First-principles data

| Formula | Symmetry | System | experiment | Method | Remark | Result |
|---|---|---|---|---|---|---|
| cobalt boride (CoB) | Pnma | uniaxial [100] strain of -3.6% | - | LDA | doubtful | density of states within about 0.2 eV of the Fermi energy 0.110 states/eV per atom |
| iridium platinum nickel silicide (Ir2PtNiSi4) | Pm | under biaxial strain of -3% in the (001) plane, other dimensions fixed | - | PBE | - | density of states within about 0.2 eV of the Fermi energy 0.198 states/eV per atom |
| InTi2C MAX phase | - | - | - | TPSS | - | density of states within about 0.2 eV of the Fermi energy 0.302 states/eV per atom |
| Cu3PTe4 | I-42m | under biaxial strain of +2% in the (100) plane, other dimensions fixed | - | WC | - | density of states within about 0.2 eV of the Fermi energy 0.307 states/eV per atom |
| intermetallic CaAgZn | C2/m | - | - | WC | - | density of states within about 0.2 eV of the Fermi energy 0.552 states/eV per atom |
| rutile TaO2 | P42/mnm | - | - | PBEsol | - | density of states within about 0.2 eV of the Fermi energy 0.397 states/eV per atom |
| intermetallic Ru5Pt | P-6m2 | - | - | PBEsol | - | density of states within about 0.2 eV of the Fermi energy 0.902 states/eV per atom |
| intermetallic NbWCo4 | F-43m | uniaxial [001] strain of +3% | - | PBEsol | - | density of states within about 0.2 eV of the Fermi energy 1.677 states/eV per atom; near-E_F spin polarization -8.55 %; ΔE vs. the undeformed cell 8.527 meV per atom; uniaxial stress (tension positive) 8.104 GPa |
| chromium phosphide (CrP2) | P6/mmm | - | - | SCAN | not the ground state | density of states within about 0.2 eV of the Fermi energy 0.546 states/eV per atom; Fermi velocity averaged over the Fermi surface 6.174 10⁵ m/s; near-E_F spin polarization 10.23 %; largest local spin magnetic moment μ_spin 2.737 μ_B |
| cobalt nickel boride (CoNi3B2) | Fmm2 | ε = +2% along [001], all other strain components zero | - | PBEsol | - | density of states within about 0.2 eV of the Fermi energy 0.755 states/eV per atom; near-E_F spin polarization -15.52 %; largest local spin magnetic moment μ_spin 0.558 μ_B; ΔE vs. the undeformed cell 4.960 meV per atom; uniaxial stress (tension positive) 9.077 GPa |
| TiAl | P-6m2 | - | - | r2SCAN | - | density of states within about 0.2 eV of the Fermi energy 0.774 states/eV per atom; Fermi velocity averaged over the Fermi surface 3.958 10⁵ m/s; near-E_F spin polarization -31.37 %; largest local spin magnetic moment μ_spin 0.419 μ_B |
| cobalt boride (Co2B) | I4/mcm | under biaxial strain of +3% in the (001) plane, other dimensions fixed | unstrained Co2B (tetragonal CuAl2-type, I4/mcm): ordered moment 0.8 μB (for Co) | PBE | - | density of states within about 0.2 eV of the Fermi energy 1.161 states/eV per atom; near-E_F spin polarization -57.52 %; largest local spin magnetic moment μ_spin 1.179 μ_B; mean biaxial stress (tension positive) 15.79 GPa |